Calculated properties

Compound & Symmetry & Case & Functional & Remark & Volume [Å³/atom] & measured \\
\hline
Ba3Ga3Si2SbO14 & P321 & - & r2SCAN & - & 14.2 & - \\
HfRe$_{3}$S$_{4}$Te$_{4}$ & R3m & - & PBEsol & - & 22.2 & - \\
CrB-type BV & - & ε_[100] = -2.25%, uniaxial & PBEsol & - & 8.8 & unstrained BV (Cmcm): volume = 9.16 Å³/atom (295 K, diffraction) \\
CdCu$_{2}$SnTe$_{4}$ & I$\bar{4}$ & - & PET-OMAD-S (machine-learned potential) & - & 29.6 & - \\
HfSe$_{4}$Ta & P$\bar{3}$m1 & - & r²SCAN+rVV10+SOC & - & 23.6 & - \\
AgSbSn & P3m1 & - & r2SCAN & - & 25.6 & - \\
SSe$_{5}$Sn$_{5}$ & Cm & - & PBEsol & - & 26.4 & - \\
Co$_{5}$Ge$_{3}$Ni & P6$_{3}$/mcm & - & PBEsol & - & 11.2 & - \\
LaNaO$_{6}$Ti$_{2}$ & P4/mmm & -2% (100) biaxial strain & PBEsol & - & 11.2 & - \\
In$_{8}$NiSc$_{2}$ & P4/mmm & - & SG4 & - & 21.2 & - \\
B$_{3}$Cr$_{5}$ & I4/mcm & P = 12 GPa & PBEsol & - & 8.6 & B3Cr5 (I4/mcm) at ambient pressure: volume = 9.91 Å³/atom (diffraction) \\
CuFeP$_{2}$Sr$_{2}$ & P$\bar{6}$m2 & - & r2SCAN & not the ground state & 21.3 & - \\
GaHf$_{2}$O$_{6}$Rb & P4/mmm & - & r2SCAN & - & 14.4 & - \\
Ba$_{4}$Hf$_{3}$Se$_{10}$ & I4/mmm & - & r2SCAN & - & 29.6 & - \\
BaCaAg2As2 & P-3m1 & - & PET-OMat-S (machine-learned potential) & - & 25.5 & - \\
t-HfO$_{2}$ & - & ε_[110] = +0.8%, uniaxial & r2SCAN & - & 11.0 & unstrained HfO2 (P21/c): volume = 11.53 Å³/atom (diffraction) \\